Crystal & Space group & Case & Theory & Remark & Result & expt. \\
\hline
In3GaAl3P7 & Imm2 & Cd substituting for In (site 1 of 3), 1 in 6 & r²SCAN & - & lattice constant a 3.965 Å; lattice constant b 3.965 Å; lattice constant c 40.19 Å; mean distance from the doped site to its 4 nearest neighbours 2.544 Å; change in volume per atom -0.177 % & - \\
Fe5CoAl6 & Cmmm & - & MS-PBEl & - & density of states within about 0.4 eV of the Fermi level 0.622 states/eV per atom; spin polarisation near the Fermi level -15.90 %; largest spin moment on one atom 1.175 μB & - \\
Fe2NiW(100) slab & No. 119 & 3.6 Å film & SOGGA & - & work function 4.6 eV & - \\
GePd4Pt2Si2 & No. 1 & Cu substitutional on Pt (Cu_Pt) (3-fold site), 1 in 6 & GGA-PBEsol & - & substitution energy 0.7 eV & - \\
AuAgTe4 & P2/c & - & r²SCAN & - & lattice constant a 9.006 Å; lattice constant b 4.605 Å; lattice constant c 10.24 Å; β of the conventional cell 123.9 ° & b = 4.478 Å (X-ray structure refinement, on the paper's own axes) \\
AlCa4Zn(110) slab & No. 123 & 7.8 Å film & LDA & doubtful & density of states within about 0.2 eV of the Fermi level 0.871 states/eV per atom & - \\
HK3OS4W & No. 31 & Se substitutional on S (Se_S) (site 2 of 3), 1 in 16 & HSE06 & - & substitution energy 0.3 eV & - \\
GeS5Se5Sn4 & No. 8 & - & HISS+SOC & - & electron effective mass 0.45 m_e & - \\
HfN4NbZr2 & No. 166 & - & GGA-PBEsol & - & lowest optical phonon at the zone centre (negative if imaginary) 110.3 cm⁻¹ & - \\
CmAs & - & film, in (001) orientation,, about 12 Å thick, with Sn for the outermost Cm & GGA-PBEsol & - & mean distance to the nearest neighbour 2.841 Å; height between the outermost atoms 9.009 Å; distance from a replaced site to the nearest atom of the rest of the film 2.763 Å & - \\
Sr2MnGe2O7 & P-421m & neutral O vacancy (site 3 of 3), 48-atom cell, from the pure elements & HSE06 & - & formation energy 3.6 eV & - \\
Cu4InLa & No. 216 & Y substitutional on La (Y_La), 12.5% Y & HSE06 & - & theoretical gap between filled and empty levels 0.089 eV & - \\
AgScSe2(100) slab & No. 19 & 6.0 Å film & HSE06 & - & theoretical band gap 2.0 eV & - \\
HfZr3S6Se2 & P2/m & - & HISS+SOC & - & theoretical widest gap near the Fermi level 1.466 eV; theoretical gap between filled and empty levels 1.466 eV & - \\
dimagnesium silicate & No. 227 & Pt substitutional on Mg (Pt_Mg), 1 in 16 & HSE06 & - & theoretical widest gap near the Fermi level 3.106 eV; theoretical gap between filled and empty levels 3.106 eV; net spin moment of the cell 2 μB; largest spin moment on one atom 1.327 μB & undoped Mg2SiO4 (forsterite, Pnma): band gap 8.7 eV (300 K, normal-incidence specular reflectance) \\
Ta2Co3Cu3 & Cm & (010) surface, 3.6 Å film & HISS & doubtful & work function 4.1 eV & - \\